Task: estimate the HSEsol result for ruthenium monosilicide (RuSi) (P213) (lattice fixed to that of FeSi) (remark: doubtful: the step to a band edge, which was taken from another method's bands, may not hold here).
Answer: calculated band gap 0.65 eV
Experiment gives unstrained RuSi (P213) a band gap of 0.26 eV (electrical transport).

Task: estimate the B3LYP result for titanium orthosilicate (TiSiO4) (F-43m).
Answer: calculated band gap 6.08 eV